DFT results

r2SCAN gives ZnTe (zinc telluride) (P6422, #181) (+1.5% biaxial strain parallel to (0001)) a lowest optical phonon frequency at Γ (imaginary shown as negative) of 52.29 cm-1.
PBE gives ZrTi2GeO8 (P2) (+1.5% uniaxial strain along [010]) a calculated direct gap E_g,dir of 2.650 eV.
MACE-MPA-0 (machine-learned potential) predicts that clinoenstatite-type magnesium metagermanate has a formation energy of -2.31 eV per atom. In experiments on MgGeO3 (phase not stated), the formation enthalpy is -1208.3 kJ/mol, or -2.5046 eV/atom (298 K).
PBEsol predicts that HfZrGe2O8 (I-4m2, #119) (-3% biaxial strain parallel to (001)) has a lowest optical phonon frequency at Γ (imaginary shown as negative) of -33.63 cm-1, an ε_∞ (isotropic average) of 4.418, a mean long-wavelength refractive index of 2.102 and a linear birefringence (e-ray index minus o-ray index) of 0.092.
GW (G₀W₀@PBE) predicts that YBi2O4Cl (P4/mmm) has a calculated E_g of 2.27 eV. When YBi2O4Cl (P4/mmm) is measured, the band gap is 2.5 eV (powder, diffuse reflectance).
PBEsol predicts that MgTiGeO5 (Amm2, #38) (+1.2% biaxial strain parallel to (010)) has a maximum distance from Mg to its first-shell neighbors of 2.284 Å and a strain along the (010) plane normal of -1.118 %.
r2SCAN predicts that ordered Mg0.75Zn0.25O (P4/mmm, #123) (at p = 20 GPa) has a volume per atom of 8.6 A^3/atom.
GW (G₀W₀@PBE) predicts that rock-salt LiCl (Fm-3m) has a calculated E_g of 8.78 eV. As measured, LiCl (Fm-3m) has a band gap of 9.4 eV (NaCl structure).
PBE+D3(BJ) predicts that WPI (P-6m2, #187) has a DOS near E_F (about ±0.2 eV) of 0.558 states/eV per atom.
rev-vdW-DF2 gives WTaP2I2 (P-6m2, #187) a calculated E_g of 0.00 eV.
PBE predicts that Cu2TlTe2 (I4/mmm, #139) (at p = 2 GPa) has a volumetric change of -5.347 %.
MS2 gives TiO2-II (Pbcn) (+1% uniaxial strain along [001]) an electron band mass of 1.81 m0. Experimentally, unstrained TiO2 (anatase, I41/amd) has an electron mass of 1 m_e (single crystal).
PBE predicts that InGaCdO4 (R3m, #160) ([1-100], [11-20] shear strain component = +4.5%) has a hole effective mass (harmonic mean over directions) of 0.900 m0, an E_strained − E_unstrained of 3.421 meV per atom and a σ_shear of 1.826 GPa.
PBEsol gives α-sodium aluminate ((0001) biaxial strain, ε_∥ = +2.4%, ε_⊥ = 0) an electron band mass of 0.36 m0.
LDA (VWN) gives Zr3Sn3N8 (R-3m, #166) (remark: doubtful) a hole effective mass (harmonic mean over directions) of 0.970 m0.
r2SCAN gives α-sodium molybdate (-1% biaxial strain parallel to (001)) an E_strained − E_unstrained of 1.094 meV per atom and an average in-plane normal stress (+ tensile, − compressive) of -1.344 GPa.
PET-OMAD-S (machine-learned potential) gives AgGaTe2 (I-42d) a volume per atom of 30.0 A^3/atom. Experimentally, AgGaTe2 (I-42d) has a volume of 29.51 Å³/atom (diffraction).
PBEsol gives ordered InAs0.5Sb0.5 (P3m1, #156) a volume per atom of 31.4 A^3/atom.
PBEsol gives ScPt3 (Pm-3m) (on the lattice of GdPt3) a DOS near E_F (about ±0.2 eV) of 0.773 states/eV per atom, an average band velocity magnitude at E_F of 3.616 10⁵ m/s, a polycrystalline shear modulus in the Voigt-Reuss-Hill approximation of 72.15 GPa, a Hill Young's modulus E_H of 183.8 GPa, a C11 of 211.0 GPa and a C12 of 97.36 GPa.
PET-OMat-S+D3(BJ) (machine-learned potential) predicts that WMo2S4Se2 (Cm, #8) ([010] axis strained uniaxially by -0.75%) has a volume per atom of 18.2 A^3/atom.
PBEsol gives CsAuTe (Pmma, #51) ((001) biaxial strain, ε_∥ = -3.6%, ε_⊥ = 0) an E_strained − E_unstrained of 12.21 meV per atom and an average in-plane normal stress (+ tensile, − compressive) of -1.566 GPa.
HSE06@PBE gives α-cadmium sulphate (+1% biaxial strain parallel to (100)) a calculated direct gap E_g,dir of 5.053 eV.
PBE gives wurtzite-derived magnesium germanium nitride (-0.75% biaxial strain parallel to (001)) a hole effective mass (harmonic mean over directions) of 0.598 m0, an E_strained − E_unstrained of 1.489 meV per atom and an average in-plane normal stress (+ tensile, − compressive) of -2.505 GPa.
PBE gives CaCdCo4O8 (F-43m) a lattice constant a of 8.456 Å, a density of 5.671 g cm⁻³, a mean distance to the closest neighbouring atom of 1.972 Å, a smallest first-neighbour distance of cadmium of 2.144 Å and a maximum distance from Cd to its first-shell neighbors of 2.144 Å.